Computed values

1. AgSeO3 [No. 11]: PBEsol (remark: doubtful) hole effective mass (harmonic mean over directions) 2.870 m₀
2. Sn2SiGe3 [Imm2]: SevenNet-l3i5 (machine-learned potential) polycrystalline shear modulus in the Voigt-Reuss-Hill approximation 18.82 GPa, modulus of elasticity (Hill average) 50.95 GPa, ν$_{VRH}$ 0.354, calculated Vickers hardness (empirical relation) 2.841 GPa, aggregate compressional wave velocity V$_P$ 4.077 km s⁻¹, polycrystalline transverse sound velocity 1.939 km s⁻¹
3. FeCN$_2$ [R$\bar{3}$m]: PET-OMat-S (machine-learned potential) polycrystalline shear modulus in the Voigt-Reuss-Hill approximation 40.62 GPa, modulus of elasticity (Hill average) 106.8 GPa, elastic stiffness coefficient c$_{11}$ 117.0 GPa, elastic stiffness coefficient c$_{12}$ 34.80 GPa, elastic stiffness coefficient c$_{13}$ 100.4 GPa, elastic stiffness coefficient c$_{33}$ 363.3 GPa
4. Ta-Al-Cu compound TaAl$_2$Cu [P4/mmm]: SG4 DOS within ~0.2 eV of E$_F$ 0.257 states/eV per atom, mean Fermi velocity ⟨v$_F$⟩ 6.564 10⁵ m/s, orientationally averaged unscreened plasma frequency 5.060 eV, in-plane Drude plasma frequency 4.917 eV, intraband plasma frequency ω$_p$ (E ∥ c) 5.334 eV, direction-averaged ρλ 15.32 10⁻¹⁶ Ω m²
5. ZnCrF$_6$ (zinc chromium fluoride) [R$\bar{3}$], uniaxial [0001] strain of -1.2%: HSE06 (remark: without LO-TO splitting) maximum zone-center phonon frequency (no LO-TO splitting) 672 cm-1
6. SrCaAg2P2 [P-3m1]: PBEsol (remark: doubtful: the gap is so narrow that the bands may be inverted) effective mass of electrons 0.35 m₀
7. Ta-Mn-Os compound TaMn$_4$Os [F$\bar{4}$3m]: r2SCAN ΔE$_f$ 0.13 eV atom⁻¹
8. Cd-Rh-Pd-Zn compound CdRhPdZn [F$\bar{4}$3m]: PET-OMAD-S (machine-learned potential) (remark: without LO-TO splitting) maximum zone-center phonon frequency (no LO-TO splitting) 203 cm-1
9. ordered Ge$_{0.8}$Sn$_{0.2}$Te [Immm]: PET-OMAD-S (machine-learned potential) volume per atom 26.7 Å³/atom
10. CaGeTeSe [P2/m]: LDA (VWN) hole effective mass (harmonic mean over directions) 0.522 m₀
11. PtPbBiO$_6$ (platinum lead bismuth oxide) [P312]: BLYP ΔE$_f$ -0.87 eV atom⁻¹
12. BaIBr [Pnma]: PET-OMat-S (machine-learned potential) volume per atom 38.9 Å³/atom
13. B$_5$As$_2$P$_3$ [R3m]: LDA calculated smallest direct gap 2.650 eV
14. CaRu$_2$SiGe [I4mm]: PBEsol ΔE$_f$ -0.63 eV atom⁻¹
15. Mo2RuNi [Cmmm]: r2SCAN volume per atom 13.8 Å³/atom
16. Mg-Sc-Cu compound Mg$_2$ScCu [F$\bar{4}$3m]: r2SCAN volume per atom 18.5 Å³/atom
17. CsRbLiAlH6 [P3m1]: PBEsol mean electronic dielectric constant ε$_∞$ 3.442, directionally averaged long-wavelength refractive index 1.855, extraordinary minus ordinary refractive index 0.020
18. La-Ce-Ir-Ga compound LaCeIr$_2$Ga$_6$ [Amm2], biaxially strained by +1% in the (001) plane: PBEsol DOS within ~0.2 eV of E$_F$ 0.990 states/eV per atom, strain-induced change in total energy 1.269 meV/atom, average in-plane normal stress (+ tensile, − compressive) 0.889 GPa
19. zinc-blende GaP [F$\bar{4}$3m]: PBEsol+D3(BJ) volume per atom 20.1 Å³/atom [expt.: volume 20.24 Å³/atom (diffraction)]
20. Sc-Ru-Ga compound Sc$_2$Ru$_3$Ga [Cmmm], in the unit cell of Sc$_2$Ru$_3$Sn: WC DOS within ~0.2 eV of E$_F$ 1.019 states/eV per atom
21. WC-type ZrTe, uniaxial [11$\bar{2}$0] strain of +0.75%: WC DOS within ~0.2 eV of E$_F$ 0.171 states/eV per atom, mean Fermi velocity ⟨v$_F$⟩ 2.550 10⁵ m/s, strain-induced change in total energy 0.381 meV/atom, tension-positive uniaxial stress 0.653 GPa
22. Li$_2$GaBS$_4$ [I$\bar{4}$]: RPA@r2SCAN ΔE$_f$ -1.16 eV atom⁻¹
23. Be$_2$SnGeP$_4$ [I$\bar{4}$], biaxially strained by -1.5% in the (001) plane: HSE06 frequency of the lowest Γ-point optical mode (negative values denote imaginary frequencies) 121.2 cm-1
24. Ru-Ir compound RuIr$_2$ [I4/mmm], in the unit cell of RuPt$_2$: LDA DOS within ~0.2 eV of E$_F$ 0.921 states/eV per atom, mean Fermi velocity ⟨v$_F$⟩ 6.019 10⁵ m/s
25. rhombohedral WS$_2$: PET-OMat-S+D3(BJ) (machine-learned potential) frequency of the lowest Γ-point optical mode (negative values denote imaginary frequencies) 292.9 cm-1
26. Sc2CuSn [P4/mmm]: r2SCAN volume per atom 19.7 Å³/atom
27. Sr4SeTeS2 [Cmmm]: r2SCAN volume per atom 31.0 Å³/atom
28. LaCuP (lanthanum copper phosphide) [P6$_3$/mmc]: SCAN volume per atom 19.8 Å³/atom
29. YLuH$_4$S$_4$Cl$_2$ [Pm]: PET-MAD-S 1.6 (machine-learned potential) polycrystalline shear modulus in the Voigt-Reuss-Hill approximation 12.38 GPa, modulus of elasticity (Hill average) 31.30 GPa, highest phonon frequency at q = 0 for the cell used in the calculation 2730 cm-1, ν$_{VRH}$ 0.264, aggregate compressional wave velocity V$_P$ 3.340 km s⁻¹, polycrystalline transverse sound velocity 1.890 km s⁻¹
30. ZrGeO4 [Pmn21]: HSE06+BSE n(589 nm) with excitonic effects 2.134
31. Ti$_2$InN MAX phase: OFR2 DOS within ~0.2 eV of E$_F$ 0.529 states/eV per atom
32. CaGe$_4$O$_9$ [C2], biaxially strained by +1% in the (010) plane: r2SCAN+D3(BJ)-ATM mean electronic dielectric constant ε$_∞$ 3.282, directionally averaged long-wavelength refractive index 1.812